Simulation summary

BLYP run on Lu₂C₃N₆ in R32, rhombohedral, (10-10) plane strained biaxially by +2.25% finished: computed smallest valence-to-conduction band gap at the same k-point = 3.556 eV
r²SCAN+D3(BJ) run on Cs3RbN6Br2 in P4, on the lattice of Cs3RbN6I2 finished: computed smallest valence-to-conduction band gap at the same k-point = 4.394 eV
revM06 run on PbH₂CdO₂Cl₂ in P3m1, trigonal finished: computed smallest valence-to-conduction band gap at the same k-point = 5.945 eV
DFT-HSE06 run on Ca₂PbTe₃ in P-3m1, trigonal finished: computed smallest valence-to-conduction band gap at the same k-point = 2.219 eV
DFT-HSE06 run on tetragonal SiS2 in I-42d, -1.5% uniaxial strain along [001] finished: computed smallest valence-to-conduction band gap at the same k-point = 4.310 eV
DFT-r2SCAN run on CdZn₃O₄ in P-4m2, tetragonal finished: computed smallest valence-to-conduction band gap at the same k-point = 0.657 eV [experiment: CdZn3O4 (alloy, P63mc): band gap 2.46 eV (film, near-band-edge luminescence)]
DFT-HSE06 run on Sr₃SSe₂ in P-3m1, trigonal, +1% uniaxial strain parallel to [1-100] finished: computed smallest valence-to-conduction band gap at the same k-point = 3.716 eV, energy difference ΔE with respect to the unstrained lattice = 0.626 meV/atom, uniaxial stress (tension positive) = 0.679 GPa
DFT-HSE06 run on Ga₂Al₂N₃P in Cmm2, orthorhombic, (001) plane strained biaxially by +0.5% finished: computed smallest valence-to-conduction band gap at the same k-point = 0.928 eV
DFT-HSE06 run on In₂GaAlN₄ in Pm, monoclinic finished: computed smallest valence-to-conduction band gap at the same k-point = 1.657 eV
DFT-HSE06 run on CuIn2AsSe2 in I-4m2, +3% biaxial strain in the (001) plane, other dimensions held finished: computed smallest valence-to-conduction band gap at the same k-point = 0.273 eV, energy difference ΔE with respect to the unstrained lattice = 17.52 meV/atom, direction-averaged in-plane stress σ_ip (positive for tension) = 3.354 GPa
DFT-HSE06 run on In6WO12 in R-3, -3% biaxial strain in the (0001) plane finished: computed smallest valence-to-conduction band gap at the same k-point = 3.836 eV
DFT-HSE06 run on Cd3HgS4 in Cmmm, on the lattice of Mg3HgS4 finished: computed smallest valence-to-conduction band gap at the same k-point = 0.448 eV
rSCAN run on Ba₂AuSb in Fm-3m, cubic finished: computed smallest valence-to-conduction band gap at the same k-point = 1.175 eV
HISS run on Sc₃Al₂GaN₆ in P3m1, trigonal finished: computed smallest valence-to-conduction band gap at the same k-point = 4.692 eV
DFT-HSE06 run on RaSr₂Se₃ in P-3m1, trigonal, (11-20) plane strained biaxially by -1% finished: computed smallest valence-to-conduction band gap at the same k-point = 3.356 eV
HSE12 run on ZrO2 in P42/nmc, +3% uniaxial strain along [100] finished: computed smallest valence-to-conduction band gap at the same k-point = 6.155 eV [experiment: ZrO2 (tetragonal, P42/nmc): smallest direct gap 5.87 eV (film, nanostructure, 5 nm layers in Al2O3 nanolaminate, Al2O3 absorption subtracted, optical transmission and reflection)]
DFT-PBEsol run on alpha-caesium antimony chloride in P-3m1, trigonal, in the Cs₃As₂Cl₉ lattice finished: computed smallest valence-to-conduction band gap at the same k-point = 1.993 eV [experiment: unstrained Cs3Sb2Cl9 (orthorhombic beta phase, Pnma): optical gap 2.98 eV (UV-vis diffuse reflectance)]
DFT-HSE06 run on GaAl₃As₃Sb in Cm, monoclinic finished: computed smallest valence-to-conduction band gap at the same k-point = 1.716 eV
DFT-HSE06 run on Th₂NAsO in P3m1, trigonal, (0001) plane strained biaxially by +1% finished: computed smallest valence-to-conduction band gap at the same k-point = 1.815 eV
TASK run on aluminium arsenide finished: computed smallest valence-to-conduction band gap at the same k-point = 3.741 eV [experiment: smallest direct gap 2.9 eV (zinc blende, photoresponse of surface barrier contact)]
DFT-PBEsol run on double perovskite Ba₂CdTeO₆ finished: computed smallest valence-to-conduction band gap at the same k-point = 1.052 eV [experiment: Ba2CdTeO6 (I4/m): band gap 3.3 eV (powder, diffuse reflectance)]
DSH run on NaLaTe₂ in R-3m, rhombohedral finished: computed smallest valence-to-conduction band gap at the same k-point = 3.170 eV
DFT-PBEsol run on Mg₂CdZn₂Se₅ in R3m, rhombohedral finished: computed smallest valence-to-conduction band gap at the same k-point = 1.203 eV
DFT-PBEsol run on CsLiAu₂F₈ in Imm2, orthorhombic finished: computed smallest valence-to-conduction band gap at the same k-point = 2.113 eV